Calculated properties

- orthorhombic ordered Ga0.5In0.5P0.5As0.5 (Pmm2), at 0.5 GPa: QSGW calculated smallest direct gap 1.513 eV
- monoclinic ZnCd3Mg2O6 (P2/m), -0.5% uniaxial strain along [010]: revTPSS calculated band gap 0.2 eV
- PbHfO3 (P4mm): PET-OMAD-S (machine-learned potential) volume 14 Å³/atom; vs expt.: PbHfO3 (Pbam): volume 14.12 Å³/atom (diffraction)
- Mo2Cr3C2 (C2/m): GGA-PBEsol lowest optical phonon at the zone centre (negative if imaginary) 175.3 cm⁻¹
- tetragonal ZrTi2GeO8 (I-42m), on the lattice of Hf2ZrGeO8: DFT-LDA calculated smallest direct gap 2.367 eV
- monoclinic SnNiNa2O4 (P2/m), spins up-up-down: MS-PBEl net moment 0.1 μB/atom
- cubic Ir3Cr (Pm-3m): PET-OMat-S (machine-learned potential) volume 14 Å³/atom
- trigonal ordered Ba1.5Sr0.5RhO4 (P-3m1): r²SCAN volume 17 Å³/atom
- cubic CrCsO2 (Fd-3m): DFT-LDA volume 18 Å³/atom
- hexagonal Zr6NbSc (P-6m2): r²SCAN density 6.239 g/cm³, mean distance to the nearest neighbour 3.146 Å, lattice constant a 6.415 Å, lattice constant c 5.117 Å, mean distance from the Nb site to its 12 nearest neighbours 3.170 Å
- orthorhombic PtIrMnTi (Pmmm): GGA-PBEsol bulk modulus 219 GPa
- monoclinic InSbS2 (C2/m): r²SCAN energy of formation -0.5 eV/atom
- cubic PdCu2Cr (Fm-3m): PET-OMat-S (machine-learned potential) (remark: not the ground state) elastic constant C11 135.1 GPa, elastic constant C12 147.0 GPa, elastic constant C44 84.07 GPa
- hexagonal ordered Ga0.5Al0.5S (P-6m2): SCAN+rVV10 mean electron mass 0.66 m_e
- triclinic C6H4ClNO2 (P1), at 6 GPa: r2SCAN+D3(BJ) (remark: without LO-TO splitting) top optical phonon 3271 cm-1
- orthorhombic GaIn2P2As (Immm), at 20 GPa: GGA-PBEsol (remark: doubtful) extinction coefficient at 589 nm 2.061